According to HISS+SOC, Y<sub>3</sub>AsTe<sub>2</sub> (P-3m1) (under biaxial strain of +1.5% in the (0001) plane, other dimensions fixed) has a density of states N(E) averaged over approximately E<sub>F</sub> ± 0.2 eV of 0.388 states/eV per atom, an energy difference ΔE with respect to the unstrained lattice of 6.064 meV atom⁻¹ and a ⟨σ<sub>∥</sub>⟩ (tension positive) of 2.272 GPa.
According to OFR2, monoclinic hafnium oxide (+3% uniaxial strain parallel to [001]) has a volume of 11.5 Å³/atom. In experiments on unstrained HfO2 (P21/c), the volume is 11.53 Å³/atom (diffraction).